According to DFT-r2SCAN, CaCuScS₃ (space group Cmcm, #63) has an atomic volume of 19 Å³/atom.
At the DFT-PBEsol level, CaCu4Al (space group Cmmm) shows an atomic volume of 15 Å³/atom.
According to DFT-r2SCAN, AgInGeS₄ (space group I4̄, #82) has an atomic volume of 24 Å³/atom.
According to DFT-PBEsol, Ti₂Os (space group Cmcm, #63) has an atomic volume of 15 Å³/atom.
According to DFT-r2SCAN, YTh₅C₄ (space group P3̄m1, #164) (spin-restricted) has an atomic volume of 23 Å³/atom.
According to r2SCAN+rVV10, BaPtBi (space group P6̄m2, #187) has an atomic volume of 31 Å³/atom.
According to DFT-PBEsol, BaMg₂Cd₂ (space group I4/mmm, #139) has an atomic volume of 28 Å³/atom.
At the optB86b-vdW level, GeAs (space group R3m, #160) shows an atomic volume of 24 Å³/atom.
At the DFT-r2SCAN level, RbCaH3 (space group Pm-3m) shows an atomic volume of 18 Å³/atom. In the lab, it shows a volume of 18.80 Å³/atom (diffraction).
At the DFT-r2SCAN level, La₅YF₁₈ (space group Cm, #8) shows an atomic volume of 13 Å³/atom.
According to r2SCAN+rVV10, Li₂ZnSnS₄ (space group Pc, #7) has an atomic volume of 21 Å³/atom.
At the r2SCAN+U level, pyrochlore Mn₂In₂O₇ shows an atomic volume of 10 Å³/atom.